With optB88-vdW, we obtain for Ba3MgO [Pm-3m] a density of states within about 0.2 eV of the Fermi level of 0.996 states/eV per atom, a shear modulus (Hill average) of 12.69 GPa, a Young's modulus (Hill average) of 33.32 GPa, an elastic constant C11 of 38.44 GPa, an elastic constant C12 of 25.39 GPa and an elastic constant C44 of 19.76 GPa.
With r²SCAN, we obtain for BaAg2SiTeS2Se [No. 8] a mean electronic relative permittivity of 6.485 and a long-wavelength refractive index (mean over directions) of 2.547.
Calculations on RbHg2InSe4 [No. 23] (same cell size and shape as CsHg2InSe4) with RS-DDH yield a theoretical band gap of 2.8 eV.
With r²SCAN+D3(BJ), we obtain for cubic Sr2MgMoO6 a highest zone-centre vibration of the computed cell of 853.6 cm⁻¹.
With r²SCAN, we obtain for Ba2SrSiO5 [No. 140] (remark: doubtful) a hole mass (harmonic mean over directions) of 1.179 m_e.
With HSE06, we obtain for RuPtO4 [No. 65] (+2.4% biaxial strain in (001), no Poisson relaxation) (remark: doubtful: the run may have ended in a false, metastable or unconverged electronic or spin state) a theoretical band gap of 0.0 eV.
Calculations on K2AuCl4 [No. 123] with optB88-vdW yield an elastic constant C44 of 8.91 GPa, a highest zone-centre vibration of the computed cell of 263.3 cm⁻¹, a Poisson's ratio (Hill average) of 0.262, a longitudinal speed of sound in a polycrystal of 2.934 km/s, a transverse speed of sound in a polycrystal of 1.667 km/s and an elastic Debye temperature of 180.1 K.
Calculations on Li2SiF6 [No. 162] (same cell size and shape as Li2TiF6) with PBEsol (remark: without LO-TO splitting) yield a top optical phonon of 664 cm-1.
Calculations on HfZrTa2Si2 [No. 107] with HSE06 yield a density of states within about 0.2 eV of the Fermi level of 0.325 states/eV per atom, a shear modulus (Hill average) of 80.85 GPa, a Young's modulus (Hill average) of 209.5 GPa, an elastic constant C11 of 224.3 GPa, an elastic constant C12 of 186.1 GPa and an elastic constant C13 of 90.05 GPa.
Calculations on PbSWO6 [No. 143] with HSE06 (remark: without LO-TO splitting) yield a top optical phonon of 1032 cm-1.
Calculations on ZrTe [No. 225] with r²SCAN yield a volume of 25 Å³/atom. Experiment gives ZrTe (P-6m2) a volume of 23.68 Å³/atom (diffraction).
With HSE06, we obtain for CaPd2 [No. 74] a lowest optical phonon at the zone centre (negative if imaginary) of 45.29 cm⁻¹.
Calculations on LiAg2SbS4 [No. 82] (uniaxial strain ε = +0.5% along [110]) with PBEsol (remark: without LO-TO splitting) yield a top optical phonon of 368 cm-1.
Calculations on Sc4GeO8 [No. 12] with PBEsol yield a volume of 12 Å³/atom.
With r²SCAN, we obtain for TaW2Mo [No. 71] (pressure: 4 GPa) a lattice constant a of 3.173 Å, a lattice constant b of 4.475 Å, a lattice constant c of 9.033 Å, a density of 16.69 g/cm³, a mean distance to the nearest neighbour of 2.733 Å and a shortest distance from Ta to its first shell of neighbours of 2.743 Å.
Calculations on kesterite AgCuZnSnSe4 with PBEsol yield a volume of 24 Å³/atom.
With r²SCAN, we obtain for VPd2Zn [No. 123] (same cell size and shape as VPd2Au) a density of states within about 0.2 eV of the Fermi level of 0.616 states/eV per atom, a mean Fermi velocity of 4.243 10⁵ m/s, a Drude plasma energy (mean over directions) of 4.740 eV, a Drude plasma energy (in the basal plane) of 4.697 eV, a Drude plasma energy (along c) of 4.824 eV and a resistivity times mean free path, ρλ (mean over directions) of 11.07 10⁻¹⁶ Ω m².
Calculations on TaRuRh2 [No. 123] with PBEsol yield an elastic Debye temperature of 464.8 K.
With rev-vdW-DF2, we obtain for 1T-HfSe2 [No. 164] (-2.4% [11-20] uniaxial strain, lateral dimensions fixed) (remark: without LO-TO splitting) a top optical phonon of 220 cm-1.
With GFN1-xTB (tight binding), we obtain for Al4P3As [No. 121] (uniaxial strain ε = -1.2% along [001]) an energy relative to the unstrained cell of 0.605 meV/atom and a uniaxial stress, positive in tension of -0.734 GPa.
With r²SCAN+rVV10, we obtain for AsNbO4 [No. 88] an energy of formation of -2.0 eV/atom.
With PBEsol, we obtain for SrGaAlTeSe3 [No. 39] a lowest optical phonon at the zone centre (negative if imaginary) of 43.04 cm⁻¹, a mean electronic relative permittivity of 7.035 and a long-wavelength refractive index (mean over directions) of 2.652.
With LDA, we obtain for HfSi3C4 [No. 160] a hole mass (harmonic mean over directions) of 0.686 m_e.
Calculations on Ga2AlB2Sb5 [R3m] with HSE06 yield a theoretical smallest direct gap of 0.224 eV.
With PET-OMAD-S (machine-learned potential), we obtain for Au6In [No. 12] a bulk modulus of 144 GPa.
Calculations on As2O2Se [I4/mmm] with MS0 yield a volume of 14 Å³/atom.
Calculations on Ga5PAs3Sb [Imm2] (on the lattice of Al5PAs3Sb) with HSE06 yield a theoretical band gap of 1.1 eV.
Calculations on Al2NP [No. 156] ((11-20) biaxial strain, ε = +1.6%) with r²SCAN (remark: without LO-TO splitting) yield a top optical phonon of 639 cm-1.
Calculations on RhAu2Zn3 [No. 123] with r²SCAN+rVV10 yield a volume of 15 Å³/atom.
Calculations on BaPtF6 [R-3m] with LDA+SOC yield a mean electron mass of 1.53 m_e.
Calculations on LiBaP [P63/mmc] with PET-MAD-S 1.6 (machine-learned potential) yield a mean lattice thermal conductivity at 300 K of 3.627 W/(m K), a lattice thermal conductivity across the c axis at 300 K of 3.530 W/(m K), a lattice thermal conductivity along the c axis at 300 K of 3.821 W/(m K) and a mean lattice thermal conductivity at 300 K with a single isotope of each element of 3.651 W/(m K).
With PBEsol, we obtain for CaIrGaSi [No. 160] a resistivity times mean free path, ρλ (mean over directions) of 11.81 10⁻¹⁶ Ω m², a resistivity times mean free path, ρλ (in the basal plane) of 10.41 10⁻¹⁶ Ω m², a resistivity times mean free path, ρλ (along c) of 16.12 10⁻¹⁶ Ω m², a Poisson's ratio (Hill average) of 0.298, a longitudinal speed of sound in a polycrystal of 4.568 km/s and a transverse speed of sound in a polycrystal of 2.452 km/s.